Within r2SCAN with independent particles and HSE06's gap, ordered Cd0.5Zn0.5Te (I-42d) (gap: HSE06, wavelength: 589, thickness: 500) is found to have a polarization anisotropy of the absorption onset of 0.01 eV, an absorption coefficient at 589 nm of 3.33 per μm, a theoretical maximum solar cell efficiency for a film 500 nm thick of 25.3 % and an ion-clamped dielectric constant within the independent-particle approximation (IPA) of 7.33.
F replacing O in Sn2TiO6 (P4_2/mnm) was studied in the study of a defect in HSE06 (with r2SCAN's lattice and size correction), where its min(E_T − E_V, E_C − E_T) for the deepest defect level in HSE06 equals 0.32 eV and its dopant donor level below the CBM (HSE06) equals 0.32 eV.
CuSr2O2Cl (R-3m) was studied in r2SCAN, where its volume equals 21 Å³/atom. In the lab, CuSr2O2Cl (P3121) shows a volume of 21.34 Å³/atom (diffraction).
Within r2SCAN+rVV10, the (11-22) trigonal Ti5Na4O12 surface is found to have an IP of 6.6 eV.
A neutral Se vacancy in AlZn2LiSe4 (I-42m) was studied in r2SCAN, where its vacancy-induced Δμ_tot equals 0.00 μB.
Within r2SCAN, BaNpO4 (Pbcm) is found to have a density of 7.62 g/cm³, an E_hull (compound itself excluded from the hull) of -70 meV per atom and a cohesive energy of 6.25 eV/atom.
Within r2SCAN, the (20-21) Be5Hf surface (P6/mmm) is found to have a surface energy of 2.8 J m⁻².
Rb2IrF6 (P-3m1) was studied in r2SCAN, where its B_0 equals 30 GPa.
the (131) CoErGe2 surface (Cmcm) was studied in r2SCAN, where its ΔE_ads of undissociated H2 at the r²SCAN level equals -0.69 eV.
Within r2SCAN, Sn3La2 (P-1) is found to have a shear modulus G of 31 GPa and an E of 78 GPa.
Within r2SCAN, ScCu2Te3 (C2/m) is found to have a density of 6.08 g/cm³, an E_hull (compound itself excluded from the hull) of 7 meV per atom, a cohesive energy of 3.75 eV/atom and a total DOS at the Fermi energy of 0.39 per eV per atom.
titanium orthosilicate (TiSiO4) (F-43m) was studied in r2SCAN, where its ΔH_f equals -3.1 eV/atom.
Within optB86b-vdW, Pb2Bi2Po2S3 (P-3m1) is found to have a magnetic moment per atom of 0.0 μB per atom.
Within r2SCAN+rVV10, Tl5Te3 (I4/mcm) is found to have a B_0 of 32 GPa.
TcPdAl2 (P4/mmm) was studied in r2SCAN (remark: the magnetic order is undecided), where its site magnetic moment (max.) equals 0.25 μB, its saturation magnetization equals 0.06 T, its absolute DOS spin polarization at E_F equals 39 % and its energy by which FM order is favored over the best competing order equals 2 meV per magnetic atom.
Within r2SCAN, the (011) surface of ZrSn15O32 (Fmmm) is found to have a surface energy of 1.4 J m⁻².